Computed values

| Compound | Space group | Method | Remark | Result | expt. |
|---|---|---|---|---|---|
| cubic HgTe | #216 | optB86b-vdW | - | C33 47.0 GPa; C44 17.9 GPa; C66 17.9 GPa | C44 21.2 GPa (300 K) |
| CrOCl | #59 | RPBE | it relaxed far from the starting structure | net spin moment 1.00 μ_B/atom | - |
| CaTiSiO5 | C2/c | r2SCAN+D3, Reuss's bound, as under hydrostatic pressure | - | bulk modulus 135 GPa | bulk modulus 131.4 GPa (titanite A2/a, isothermal, high-pressure A2/a phase, fit to data above 3.6 GPa, K' fixed at 4, high-pressure X-ray diffraction) |
| CdCl2 | #166 | r2SCAN+D4 | - | frequency of the highest optical mode at Γ with LO–TO splitting 237 cm⁻¹ | - |
| Tl2O3 | #206 | HSE06+D3 | - | E_form -0.66 eV atom⁻¹ | formation enthalpy -390.6 kJ/mol (298 K) |
| rock-salt RbBr | - | BLYP | - | zone-center TO phonon frequency 69.9 cm⁻¹ | zone-centre TO phonon 89.7 cm⁻¹ |
| theta-Al2Cu | - | revPBE | - | E_form -0.16 eV atom⁻¹ | formation enthalpy -40.2 kJ/mol (θ) |
| MnP-type PtGe | - | SCAN | - | E_form -0.61 eV atom⁻¹ | formation enthalpy -91 kJ/mol (by direct synthesis calorimetry) |